| Compound | Symmetry | Case | Theory | Remark | Result | measured |
|---|---|---|---|---|---|---|
| LaIrIn5 | P4/mmm | neutral Ir on the In site (Ir_{In}) (12-fold site), 28-atom cell, from the pure elements | PET-MAD-S 1.6 (machine-learned potential) | - | E_f 0.93 eV | - |
| Sn3H | - | ultrathin sheet, with F for the outermost H | GGA-PBE | - | workfunction 7.00 eV | - |
| La2YLuO6 | P3m1 | - | GGA-PBEsol | - | low-frequency dielectric constant 21.6 | - |
| Ge3Si3N8 | R3 | Si-site Ga (Ga_{Si}), 1 in 6 | GGA-PBEsol | doubtful | total magnetic moment per cell 0.026 μB; maximum atom-resolved spin moment 0.083 μB | - |
| TaWAl10 | P312 | neutral Al vacancy (site 1 of 5), 36-atom cell, from the pure elements | GGA-PBEsol | doubtful: it includes the strain energy of another functional's geometry | E_f 2.33 eV | - |
| TaVN2 (11-20) surface | P-6m2 | 5.7 Å film | GGA-PBE | - | calculated band-gap energy 0.00 eV | - |
| HfSi2N4 | Pm | - | HSEsol | - | calculated largest spacing between adjacent energy levels near the Fermi level 3.539 eV; calculated energy separation between the highest filled and lowest empty states 3.539 eV | - |
| NbO2 | I4_1/a | neutral Nb-site vacancy (V_{Nb}), 24-atom cell | WC | - | calculated largest spacing between adjacent energy levels near the Fermi level 1.415 eV; calculated energy separation between the highest filled and lowest empty states 0.000 eV | NbO2 (distorted rutile (tetragonal), I41/a): band gap 0.76 eV (film, 300 K, spectroscopic ellipsometry and absorption spectroscopy) |
| VTaNbC3 | P3m1 | neutral V vacancy, 24-atom cell | GGA-PBE | - | mean density of states in a window of roughly ±0.4 eV centred on EF 0.323 states/eV per atom | - |
| GeSi4 | C2 | neutral Ge vacancy, 30-atom cell, Ge-rich | r²SCAN | doubtful: it includes the strain energy of another functional's geometry | E_f 4.18 eV | - |
| SiO2 | C2 | - | PBE0 | - | calculated largest spacing between adjacent energy levels near the Fermi level 8.280 eV; calculated energy separation between the highest filled and lowest empty states 8.280 eV | SiO2 (quartz, P3121): band gap 9.0 eV (approximate) |
| CoNi2RuSi8 | P4/mmm | - | PET-OMat-S (machine-learned potential) | - | V/N 13.7 Å3/atom | - |